At the HSE level, BaMg2N2 (P-3m1) shows a calculated minimum direct energy gap of 2.345 eV.
At the LDA+SOC level, 1T-stannic selenide (+3% biaxial strain in the (0001) plane, other dimensions held) shows a calculated minimum direct energy gap of 0.337 eV. In experiments on unstrained SnSe2 (P-3m1), the smallest direct gap is 1.62 eV (optical measurement).
At the HSE06+D3(BJ) level, S4 Sn1 Ti1 (P-3m1, no. 164) (+1.5% biaxial strain in the (0001) plane) shows a calculated minimum direct energy gap of 1.373 eV.
At the r²SCAN+D3(BJ) level, C1 I1 N1 (R3m, no. 160) (at 3 GPa) shows a calculated minimum direct energy gap of 4.463 eV.